Simulation summary

Ca4IrO6 (R-3c) was studied in DFT (r2SCAN) (remark: the magnetic order is undecided), where its maximum on-site magnetic moment equals 0.46 μB, its magnetisation μ_0M equals 0.08 T, its unsigned degree of spin polarisation at E_F equals 100 % and its FM stabilisation energy against the most favourable competing order equals 3 meV per magnetic atom. As measured, Ca4IrO6 (R-3c) has an ordered moment of 0.42 μB (for Ir, taking the moments' arrangement from a calculation, at 4 K, by neutron diffraction, on a powder).
Within DFT (r2SCAN), LuCu2O4(211) surface (I4_1/a) (remark: may be polar) is found to have a surface energy σ of 1.4 J m⁻².
Ga5As3S3 (Pmm2) was studied in r2SCAN+rVV10, where its modulus of rigidity (G) equals 31 GPa and its elastic modulus (E) equals 77 GPa.
Within DFT (r2SCAN), Ir5Sn7 (I4mm) is found to have a net magnetization of 0.0 μ_B/atom.
Within hybrid DFT (HSE06), AgAlGeSe4 (I-4) is found to have a calculated bandgap of 2.5 eV. Experiment gives AgAlGeSe4 (phase not stated) an optical gap of 2.02 eV (298 K).
Within r2SCAN+rVV10, Y4TeS2 (R-3m) is found to have an E_form of -1.8 eV/atom.
CdGa2S4 (I-4) was studied in BSE on r2SCAN, where its S K-edge XLD equals 0.04 Mb and its E_CBM − E_peak for the first S K-edge XANES peak (BSE) equals 0.1 eV.
rock salt TaN was studied in G0W0@r2SCAN, where its G0W0 electron lifetime at 2 eV equals 5.7 fs, its hot-electron inelastic mean free path at 2 eV calculated with G0W0 equals 3.9 nm, its hot-electron inelastic mean free path at 5 eV calculated with G0W0 equals 1.4 nm, its quasihole lifetime at 2 eV from one-shot GW equals 7.5 fs and its inelastic mean free path (IMFP) of 2 eV holes from G₀W₀ equals 8.4 nm.
Within hybrid DFT (HSE06), Sc2CuS (Cmcm) is found to have a calculated bandgap of 0.0 eV.
HfZrTc2 (Fm-3m) was studied in Eliashberg theory (on r2SCAN's linear response, with PBEsol's spin-orbit correction), where its Sommerfeld coefficient γ (r2SCAN, SOC-corrected where applicable) equals 10.37 mJ/(mol K²), its anisotropic Eliashberg Tc with the r2SCAN functional (incl. SOC correction, if any) equals 0.3 K, its EPC constant λ equals 0.39, its superconducting critical temperature T_c from the isotropic Eliashberg equations equals 0.3 K, its intrinsic London penetration depth from r²SCAN, with any correction for spin-orbit coupling equals 33 nm and its intrinsic coherence length ξ_0 (r²SCAN, SOC-corrected where applicable) equals 2238 nm.
Within DFT (r2SCAN), Zn3GaAlO6 (R3m) is found to have a calculated bandgap of 1.8 eV.
Within DFT (r2SCAN), the (010) surface of Au2ZnAl2 (Pmmn) is found to have a surface energy σ of 1.1 J m⁻².
Within hybrid DFT (HSE06), Ba2CoO4 (Pnma) is found to have a calculated direct gap E_g^dir of 3.19 eV.
FeOF (P4_2/m) was studied in r2SCAN+U, at 300 K with vibrations, where its finite-temperature volume V at 300 K (r²SCAN+U, vibrations included) equals 11.05 Å³/atom.
Within DFT (r2SCAN), the (100) surface of Ag2ZnSnTe4 (I-4) is found to have a surface energy σ of 0.4 J m⁻².
Zn2SiTe4 (I-4) was studied in hybrid DFT (HSE06), where its calculated bandgap equals 1.7 eV.
Sb2SeCl (R-3m) was studied in Meep, on r2SCAN+rVV10, where its polarization contrast ratio of the wire grid at a wavelength of 193 nm equals 7.6 dB and its transmittance of the wire-grid polarizer at 193 nm equals 25 %.
ordered Mg0.5Zn0.5S (P-4m2) (anion: S) was studied in hybrid DFT (HSE06), where its energy change on hydrolysis to give H2S equals -0.26 eV per H₂O.
ZnInAlO4 (Cmcm) was studied in r2SCAN, harmonic, where its r2SCAN rms vibrational amplitude of In per Cartesian direction at 298 K equals 0.0637 Å.
Within r2SCAN+rVV10, BiSe2 (C2/m) is found to have an E_form of -0.3 eV/atom.
Within DFT (r2SCAN), Ba3As2P(10-12) surface (P-62m) (remark: may be polar) is found to have a surface energy σ of 0.6 J m⁻².
Within DFT (r2SCAN), Hf3O (R-3c) is found to have a V/N of 17 Å³/atom.
Within r2SCAN, intrinsic part, bands filled at 300 K, Ba2Rh2Sn (Immm) is found to have a σ_SH (r2SCAN) of 236 ħ/e S/cm and an unconventional spin Hall conductivity (r²SCAN, spin polarisation along the spin flow) of 50 ħ/e S/cm.
Ca3Pt4Zn7 (C2/m) was studied in DFT (r2SCAN), where its theoretical density equals 8.89 g/cm³, its energy above the lowest-energy combination of other phases equals 26 meV atom⁻¹, its atomisation energy per atom equals 3.48 eV/atom and its N(E_F) equals 0.39 per eV per atom.
Within r2SCAN+rVV10, CaBi3O6 (R-3) is found to have a width of the transparency window above the lowest plasmon of 0.12 eV, a hyperbolic window width ΔE of 1.19 eV, a CIE 1976 a,b chroma of 4, a L* of 48, a CIELAB a* of -2 and a CIELAB b* of 3.
chalcopyrite BeSiAs2 (I-42d) was studied in DFT (r2SCAN), where its maximum directional lattice thermal conductivity at 300 K from the Boltzmann transport equation with r2SCAN equals 124.75 W m-1 K-1 and its proportion of κ_lat remaining with grain-boundary scattering in 50 nm grains at 300 K (r²SCAN meta-GGA) equals 14.6 %.
Within Boltzmann equation in the hybrid HSE06, Sc7Au2Te2 (Imm2) (remark: without scattering by electrons; metallic, and in good metals electrons carry most of the heat; the lattice part leaves out scattering by electrons, so may be too high) is found to have a lattice thermal conductivity anisotropy κ_max/κ_min at 300 K (HSE06) of 1.2, a κ_L along the lowest-κ_L direction (HSE06, 300 K) of 1.68 W m-1 K-1 and an average lattice thermal conductivity at 300 K from the Boltzmann transport equation (HSE06) of 1.88 W m-1 K-1.
LaVN3 (P1) was studied in DFT (r2SCAN), where its BTE-calculated LTC along the a axis at 300 K using r2SCAN equals 7.88 W m-1 K-1, its b-axis lattice thermal conductivity at 300 K from the Boltzmann transport equation with r2SCAN equals 6.28 W m-1 K-1, its c-axis lattice thermal conductivity at 300 K from the Boltzmann transport equation with r2SCAN equals 5.68 W m-1 K-1, its phonon mean-free-path at a normalised accumulated thermal conductivity of 0.5 at 300 K (Peierls–Boltzmann equation, r²SCAN) equals 46.2 nm, its average lattice thermal conductivity κ_L at 300 K without isotope scattering (Boltzmann transport equation, r2SCAN) equals 6.86 W m-1 K-1 and its 4ph scattering rate Γ_4ph normalised by the total rate for heat-carrying modes at 300 K (BTE with r2SCAN force constants) equals 4.9 %.
Within r2SCAN+rVV10, Ti4NbIn3 (I4/mmm) is found to have an E_form of -0.2 eV/atom.
Within r2SCAN+U, wurtzite CoO is found to have a theoretical density of 5.21 g/cm³ and an energy above the lowest-energy combination of other phases of -72 meV atom⁻¹. When CoO (fcc, Fm-3m) is measured, the density is 6.45 g/cm³.
Within DFT (r2SCAN), La5Au2(20-1) surface (C2/c) is found to have a WF of 3.0 eV.
Within derived from AMSET without the carriers' screening of phonons (r2SCAN's bands fitted to HSE06's, with spin-orbit coupling), and from the phonons' Boltzmann equation (r2SCAN), Zn2AsI (I-42d) is found to have a p-type zT_max at 900 K with κ_lat extrapolated from 300 K of 1.169.